DFT results

the barium manganese oxide BaMn3O4 (#31) (transition: Curie) was studied in r²SCAN+U fit to orders, where its Curie-Weiss temperature from energy mapping equals -613 K. MnSiF6 (P312) was studied in r²SCAN+U, where its ΔHf equals -3.3 eV/atom. Within r²SCAN, NaSi2BO6 (#1) is found to have a calculated energy gap of 5.9 eV. Within r²SCAN, KB2F7 (#29) is found to have a ΔHf of -3.1 eV/atom. When AgCuO2 (R-3m) is measured, the volume is 12.39 Å³/atom (diffraction). AgCuO2 (P63/mmc) was studied in r²SCAN, where its V/N equals 12 Å³ per atom. the copper thorium telluride CuTh2Te6 (#6) was studied in r²SCAN+rVV10, where its compression modulus equals 55 GPa. the sodium magnesium selenide Na6MgSe4 (#186) was studied in r²SCAN, where its V/N equals 25 Å³ per atom. Experiment gives BiVO4 (I41/amd) a density of 6.25 g/cm³ (dreyerite, X-ray). tetragonal zircon bismuth vanadium tetraoxide was studied in r²SCAN+U, where its density ρ equals 6.26 g/cc and its formation energy ΔEcp relative to the most competing phases equals -56 meV/atom. CaHBO3 (#4) was studied in HSE, where its magnetic moment per atom equals 0.0 μB per atom. Ca2FeCdSn2 intermetallic (#129) was studied in r²SCAN, where its largest atom-resolved magnetic moment equals 3.02 μB, its μ_0M_s equals 0.00 T, its unsigned degree of spin polarisation at EF equals 0.0 % and its energy advantage of parallel spin alignment over the best alternative arrangement equals -219 meV per magnetic atom. Within r²SCAN, PaPtP (P-6m2) is found to have a ΔHf of -1.3 eV/atom. SrHgC2O6 (#148) was studied in HSE, where its calculated energy gap equals 3.8 eV. Cu4SiAs2P6 (#2) was studied in a learned potential, on a structure that the potential relaxed and DFT didn't, where its V_MLIP (MLIP-relaxed geometry, not DFT-relaxed) equals 16.94 Å³ per atom, its MLFF formation energy E_form of the MLFF-optimised structure without DFT re-optimisation equals -0.118 eV/atom and its energy relative to competing phases from a machine-learning potential, on a geometry optimized with the potential but not with DFT equals 23 meV/atom. Ta3Ni4Rh2Ga3 intermetallic (#139) was studied in r²SCAN, where its density ρ equals 12.17 g/cc, its cohesive energy of the solid equals 5.63 eV/atom and its D(EF) equals 0.44 per eV per atom. AsO2F (#12) was studied in r²SCAN, where its calculated minimum direct band gap equals 3.82 eV. Within r²SCANh, Ag2BeS2 (Ibam) is found to have a magnetic moment per atom of 0.0 μB per atom.